Calculated properties

- orthorhombic Ra3BaO4 (radium barium oxide) in Cmmm: PET-MAD-S 1.6+D3(BJ) (machine-learned potential) softest optical mode frequency at q = 0 (negative if unstable) -74.73 cm⁻¹
- tetragonal MgK2ZnH2F4 in I4/mmm: HSE06 computed bandgap energy 6.45 eV
- monoclinic H2MgO2 in Cm: r²SCAN+D3(BJ)-ATM E_f -1.88 eV per atom [expt.: H2MgO2 (P-3m1): formation enthalpy -924.54 kJ/mol (298.15 K)]
- rhombohedral BTO in R-3: HSE06 volume 14.3 Å³/atom [expt.: BaTiO3 (R3m): volume 12.85 Å³/atom (diffraction)]
- tetragonal Ba2Zn2PSbF2 in P4mm: PBEsol volume 21.4 Å³/atom
- rhombohedral CsK2BiF6 (cesium potassium bismuth fluoride) in R3: r²SCAN average electron effective mass 1.51 m0
- Hf2PtSe3STe2 in Cm, +1% biaxial strain in the (001) plane: rVV10 volume 26.2 Å³/atom
- hexagonal TiRhGe (titanium rhodium germanide) in P6_3/mmc: HSE06 E_f -0.90 eV per atom
- orthorhombic Ti-Mo-Ni compound TiMoNi in Fmmm: HSE06 (remark: doubtful: it includes the strain energy of another functional's geometry) E_f -0.09 eV per atom
- tetragonal In3GaP4 (indium gallium phosphide) in P-4m2: PBEsol E_f -0.24 eV per atom
- monoclinic In3SeS in P2/m: HSE06 (remark: without LO-TO splitting) highest optical phonon frequency at Γ 226 cm⁻¹
- V2Pd in Fd-3m: MEAM (force field) bulk modulus K 187 GPa
- tetragonal HfSnSi2O8 in I-4m2: PBEsol ε_s 12.0
- Sr2Ca2IBr7 in Cm: rVV10 volume 35.7 Å³/atom
- BaMnPF in P4/nmm: r²SCAN density of states within about 0.2 eV of the Fermi energy 0.319 states/eV per atom, spin polarisation of the electronic states near the Fermi level -50.92 %, maximum local spin moment 4.306 Bohr magnetons
- cubic Cu-In-Sn compound Cu4InSn in F-43m: PBEsol density of states within about 0.2 eV of the Fermi energy 0.234 states/eV per atom, orientationally averaged unscreened plasma frequency 6.232 eV, (ρλ)_avg over directions 13.11 10⁻¹⁶ Ω m²
- WIrTiAl in F-43m: optB88-vdW density of states within about 0.2 eV of the Fermi energy 1.291 states/eV per atom, average v_F 2.929 10⁵ m/s, spin polarisation of the electronic states near the Fermi level -4.09 %, maximum local spin moment 0.233 Bohr magnetons
- rhombohedral La2Sn2Te (lanthanum tin telluride) in R-3m: r²SCAN ρ_0 × λ (∥ c) 104.1 10⁻¹⁶ Ω m²
- LaYPt2 in Amm2: HISS bulk modulus K 96 GPa
- L10 PtMn, (110) in-plane biaxial strain of +2.25%, no out-of-plane cell relaxation: TM density of states within about 0.4 eV of the Fermi energy 0.455 states/eV per atom, maximum local spin moment 3.846 Bohr magnetons [expt.: unstrained PtMn (P4/mmm): ordered moment 4.3 μB (for Mn, atomically ordered)]
- anti-ReO3 copper(I) nitride, (110) plane strained biaxially by +0.8%: r²SCAN volume 13.7 Å³/atom [expt.: unstrained Cu3N (Pm-3m): volume 13.87 Å³/atom (diffraction)]
- tetragonal Zr-Ta-Pt compound Zr2Ta2Pt in I4/mmm: HSE06 computed bandgap energy 0.00 eV
- NbCu3 in Pm-3m: SevenNet-0 (machine-learned potential) (remark: without LO-TO splitting) highest optical phonon frequency at Γ 226 cm⁻¹
- orthorhombic Hf-Ta-Al compound HfTaAl in Ima2, using the HfTaGa cell parameters: HSE06 computed bandgap energy 0.00 eV
- trigonal Zr2TiVN4 (zirconium titanium vanadium nitride) in P3m1, using the Zr2TiNbN4 cell parameters: PBEsol+DMFT largest long-lived d-shell local moment in the paramagnetic state 0.503 Bohr magnetons, maximum short-time (τ = 0) d-shell moment 1.810 Bohr magnetons, QP mass enhancement 1.299
- tetragonal Al-Ti-Rh compound Al3TiRh4 in P4/mmm: r²SCAN (remark: without LO-TO splitting) highest optical phonon frequency at Γ 377 cm⁻¹
- molybdenum(VI) oxide-II, (001) plane strained biaxially by +1.5%: rVV10 ΔE vs. the undeformed cell 3.520 meV per atom, average in-plane stress (tensile positive) 2.839 GPa
- fcc copper, +2% [110] uniaxial strain: optB86b-vdW density of states within about 0.2 eV of the Fermi energy 0.298 states/eV per atom, average v_F 11.04 10⁵ m/s, orientationally averaged unscreened plasma frequency 9.028 eV, (ρλ)_avg over directions 6.694 10⁻¹⁶ Ω m², ΔE vs. the undeformed cell 1.990 meV per atom, axial stress under uniaxial loading (tensile positive) 2.659 GPa [expt.: unstrained Cu (Fm-3m): plasma energy 9.3 eV (bulk)]
- tetragonal Hf-Zr-Mo-Co compound HfZrMoCo in P4mm: vdW-DF2 magnetization M 0.10 μB/atom
- monoclinic BaCaSn2Te4 (barium calcium tin telluride) in P2/m: HISS+SOC computed smallest direct gap 1.487 eV
- Rb2SCl6 in Fm-3m, +0.5% uniaxial strain along [111]: PBEsol ε_s 8.4
- VMo6 in R-3m: PBEsol ρ(300 K) 5.6 μΩ-cm